{"compound": "tetragonal tin monophosphide", "expt.": "SnP (Fm-3m): superconducting temperature 2.8 K", "method": "anisotropic Eliashberg theory in r2SCAN", "superconducting temperature by anisotropic Eliashberg theory in r2SCAN [K]": 0.2}
{"compound": "KCN", "space_group": "Imm2", "method": "DFT-r2SCAN", "largest coupling of a longitudinal thickness vibration [%]": 1.3, "largest longitudinal piezoelectric stress coefficient [C/m²]": 0.11}
{"compound": "Fe3 Ga1 Rh2", "space_group": "P-3m1", "method": "DFT-PBE", "volume [Å³/atom]": 13.1}
{"compound": "Bi1 Br1 Cl5 Li3", "space_group": "P1", "method": "DFT-PBEsol", "largest longitudinal piezoelectric stress coefficient e [C/m²]": 0.13, "largest longitudinal piezoelectric strain coefficient d [pC/N]": 8.5, "largest longitudinal piezoelectric voltage coefficient g [mV m/N]": 72.0, "largest piezoelectric shear coefficient of any cut [pC/N]": 35.9, "hydrostatic piezoelectric coefficient [pC/N]": 5.5, "largest coupling k² of a plate's longitudinal thickness vibration [%]": 0.5}